{"formula": "ordered Al0.5Ga0.5N", "sg": "R-3m", "xc": "PET-OMAD-S (machine-learned potential)", "C44 [GPa]": 128.9, "ν (Hill average)": 0.239, "longitudinal acoustic velocity (polycrystalline average) [km s⁻¹]": 8.923, "shear sound speed (polycrystalline) [km s⁻¹]": 5.227, "elastic-constant Debye temperature TD [K]": 834.0}
{"formula": "hexagonal close-packed magnesium", "xc": "PET-MAD-S 1.6 (machine-learned potential)", "C44 [GPa]": 20.61, "ν (Hill average)": 0.269, "longitudinal acoustic velocity (polycrystalline average) [km s⁻¹]": 6.062, "shear sound speed (polycrystalline) [km s⁻¹]": 3.409, "elastic-constant Debye temperature TD [K]": 398.4, "experimental value": "C44 16.3 GPa (at room temperature, on a single crystal), Poisson's ratio 0.29 (isotropic), longitudinal speed of sound 5.77 km/s (polycrystal, 295 K), transverse speed of sound 3.05 km/s (polycrystal, 295 K), Debye temperature 400 K (low-temperature value)"}
{"formula": "matlockite-type BaFI", "xc": "PET-OMAD-S (machine-learned potential)", "C44 [GPa]": 17.99, "ν (Hill average)": 0.310, "longitudinal acoustic velocity (polycrystalline average) [km s⁻¹]": 2.873, "shear sound speed (polycrystalline) [km s⁻¹]": 1.508, "elastic-constant Debye temperature TD [K]": 165.4, "experimental value": "C44 19.2 GPa (sound velocities)"}
{"formula": "YScAlN3", "sg": "P3m1", "xc": "PET-OMat-S+D3(BJ) (machine-learned potential)", "C44 [GPa]": 124.0, "ν (Hill average)": 0.249, "longitudinal acoustic velocity (polycrystalline average) [km s⁻¹]": 8.478, "shear sound speed (polycrystalline) [km s⁻¹]": 4.898, "elastic-constant Debye temperature TD [K]": 722.8}
{"formula": "TaTiC", "sg": "R3m", "xc": "PET-OMat-S (machine-learned potential)", "C44 [GPa]": 25.45, "ν (Hill average)": 0.370, "longitudinal acoustic velocity (polycrystalline average) [km s⁻¹]": 4.937, "shear sound speed (polycrystalline) [km s⁻¹]": 2.240, "elastic-constant Debye temperature TD [K]": 314.6}
{"formula": "LiNbO3-type lithium osmate", "sg": "R3c", "xc": "PET-OMAD-S (machine-learned potential)", "C44 [GPa]": 99.69, "ν (Hill average)": 0.287, "longitudinal acoustic velocity (polycrystalline average) [km s⁻¹]": 5.560, "shear sound speed (polycrystalline) [km s⁻¹]": 3.039, "elastic-constant Debye temperature TD [K]": 473.9}
{"formula": "MgAl2GeN4", "sg": "I-4", "xc": "PET-OMAD-S (machine-learned potential)", "C44 [GPa]": 137.2, "ν (Hill average)": 0.263, "longitudinal acoustic velocity (polycrystalline average) [km s⁻¹]": 8.913, "shear sound speed (polycrystalline) [km s⁻¹]": 5.054, "elastic-constant Debye temperature TD [K]": 750.4}
{"formula": "ordered Sn0.25Si0.75", "sg": "P3m1", "xc": "PBEsol", "C44 [GPa]": 35.54, "ν (Hill average)": 0.264, "empirically estimated Vickers hardness [GPa]": 6.214, "longitudinal acoustic velocity (polycrystalline average) [km s⁻¹]": 5.952, "shear sound speed (polycrystalline) [km s⁻¹]": 3.369, "elastic-constant Debye temperature TD [K]": 390.9}
{"formula": "GeSi3", "sg": "P3m1", "xc": "PET-OMAD-S (machine-learned potential)", "C44 [GPa]": 40.77, "ν (Hill average)": 0.256, "empirically estimated Vickers hardness [GPa]": 7.296, "longitudinal acoustic velocity (polycrystalline average) [km s⁻¹]": 6.825, "shear sound speed (polycrystalline) [km s⁻¹]": 3.909, "elastic-constant Debye temperature TD [K]": 471.7}
{"formula": "In2BPSb2", "sg": "I-4m2", "xc": "PBEsol", "C44 [GPa]": 39.51, "ν (Hill average)": 0.301, "empirically estimated Vickers hardness [GPa]": 4.390, "longitudinal acoustic velocity (polycrystalline average) [km s⁻¹]": 4.276, "shear sound speed (polycrystalline) [km s⁻¹]": 2.280, "elastic-constant Debye temperature TD [K]": 257.7}
{"formula": "MgSc3B8", "sg": "P6/mmm", "xc": "PBEsol", "C44 [GPa]": 156.8, "Γ-point frequency of the computational cell's topmost phonon branch [cm-1]": 769.6, "enthalpy of mixing ΔH_mix from the P6/mmm end members MgB2 and ScB2 [meV per atom]": 6.420, "ν (Hill average)": 0.134, "longitudinal acoustic velocity (polycrystalline average) [km s⁻¹]": 11.12, "shear sound speed (polycrystalline) [km s⁻¹]": 7.228}
{"formula": "antiperovskite Ca3NSb", "xc": "PBEsol", "C44 [GPa]": 52.24, "ν (Hill average)": 0.168, "longitudinal acoustic velocity (polycrystalline average) [km s⁻¹]": 5.903, "shear sound speed (polycrystalline) [km s⁻¹]": 3.728, "elastic-constant Debye temperature TD [K]": 434.1}
{"formula": "PbAs2O6", "sg": "P-31m", "xc": "PET-OMAD-S (machine-learned potential)", "C44 [GPa]": 42.01, "ν (Hill average)": 0.299, "longitudinal acoustic velocity (polycrystalline average) [km s⁻¹]": 5.425, "shear sound speed (polycrystalline) [km s⁻¹]": 2.905, "elastic-constant Debye temperature TD [K]": 411.2}
{"formula": "TaWNb2", "sg": "Fm-3m", "xc": "PBEsol", "C44 [GPa]": 50.10, "isotropically averaged Drude plasma energy [eV]": 8.695, "ρ × λ (directional average) [10⁻¹⁶ Ω m²]": 4.838, "ν (Hill average)": 0.377, "longitudinal acoustic velocity (polycrystalline average) [km s⁻¹]": 4.719, "shear sound speed (polycrystalline) [km s⁻¹]": 2.095}
{"formula": "NaLi2As", "sg": "Fm-3m", "xc": "r2SCAN", "C44 [GPa]": 32.15, "ν (Hill average)": 0.199, "longitudinal acoustic velocity (polycrystalline average) [km s⁻¹]": 5.119, "shear sound speed (polycrystalline) [km s⁻¹]": 3.138, "elastic-constant Debye temperature TD [K]": 405.2}
{"formula": "LaAgSb2", "sg": "P4/nmm", "case": "at 2 gigapascals", "xc": "PET-OMAD-S (machine-learned potential)", "C44 [GPa]": 29.55, "ν (Hill average)": 0.307, "longitudinal acoustic velocity (polycrystalline average) [km s⁻¹]": 3.726, "shear sound speed (polycrystalline) [km s⁻¹]": 1.967, "elastic-constant Debye temperature TD [K]": 224.6, "experimental value": "LaAgSb2 (layered tetragonal Sb-square-net structure, P4/nmm) at ambient pressure: Debye temperature 260 K (single crystal, calorimetric, relaxation calorimetry)"}
{"formula": "B2 ruthenium aluminide", "sg": "Pm-3m", "xc": "PW91", "C44 [GPa]": 122.0, "isotropically averaged Drude plasma energy [eV]": 7.676, "ρ × λ (directional average) [10⁻¹⁶ Ω m²]": 5.636, "ν (Hill average)": 0.281, "longitudinal acoustic velocity (polycrystalline average) [km s⁻¹]": 6.651, "shear sound speed (polycrystalline) [km s⁻¹]": 3.671, "experimental value": "Poisson's ratio 0.28 (polycrystal, experimental column of Table 8)"}
{"formula": "TiNbMoRu", "sg": "F-43m", "xc": "PBEsol", "C44 [GPa]": 78.75, "isotropically averaged Drude plasma energy [eV]": 5.764, "ρ × λ (directional average) [10⁻¹⁶ Ω m²]": 7.403, "ν (Hill average)": 0.313, "longitudinal acoustic velocity (polycrystalline average) [km s⁻¹]": 6.252, "shear sound speed (polycrystalline) [km s⁻¹]": 3.264}
{"formula": "TiIrAl2", "sg": "I-4m2", "xc": "SevenNet-0 (machine-learned potential)", "C44 [GPa]": 21.45, "ν (Hill average)": 0.458, "longitudinal acoustic velocity (polycrystalline average) [km s⁻¹]": 4.834, "shear sound speed (polycrystalline) [km s⁻¹]": 1.342, "elastic-constant Debye temperature TD [K]": 185.1}
{"formula": "TaNbW2", "sg": "P4/mmm", "xc": "MACE-MPA-0 (machine-learned potential)", "C44 [GPa]": 69.95, "ν (Hill average)": 0.355, "longitudinal acoustic velocity (polycrystalline average) [km s⁻¹]": 5.102, "shear sound speed (polycrystalline) [km s⁻¹]": 2.421, "elastic-constant Debye temperature TD [K]": 314.8}
{"formula": "YGaN2", "sg": "P3m1", "xc": "PET-OMAD-S (machine-learned potential)", "C44 [GPa]": 31.66, "ν (Hill average)": 0.375, "longitudinal acoustic velocity (polycrystalline average) [km s⁻¹]": 5.803, "shear sound speed (polycrystalline) [km s⁻¹]": 2.597, "elastic-constant Debye temperature TD [K]": 356.6}
{"formula": "Ta2NbC3", "sg": "I4/mmm", "xc": "MACE-MPA-0 (machine-learned potential)", "C44 [GPa]": 170.7, "ν (Hill average)": 0.266, "longitudinal acoustic velocity (polycrystalline average) [km s⁻¹]": 7.292, "shear sound speed (polycrystalline) [km s⁻¹]": 4.120, "elastic-constant Debye temperature TD [K]": 608.5}
{"formula": "Ga2BAs2Sb", "sg": "I-4m2", "xc": "PBEsol", "C44 [GPa]": 49.90, "ν (Hill average)": 0.264, "empirically estimated Vickers hardness [GPa]": 6.391, "longitudinal acoustic velocity (polycrystalline average) [km s⁻¹]": 4.889, "shear sound speed (polycrystalline) [km s⁻¹]": 2.767, "elastic-constant Debye temperature TD [K]": 331.4}
{"formula": "β-cadmium indium selenide", "sg": "I-4", "xc": "PBEsol", "C44 [GPa]": 22.82, "Γ-point frequency of the computational cell's topmost phonon branch [cm-1]": 213.8, "ν (Hill average)": 0.274, "longitudinal acoustic velocity (polycrystalline average) [km s⁻¹]": 2.999, "shear sound speed (polycrystalline) [km s⁻¹]": 1.672, "elastic-constant Debye temperature TD [K]": 182.1}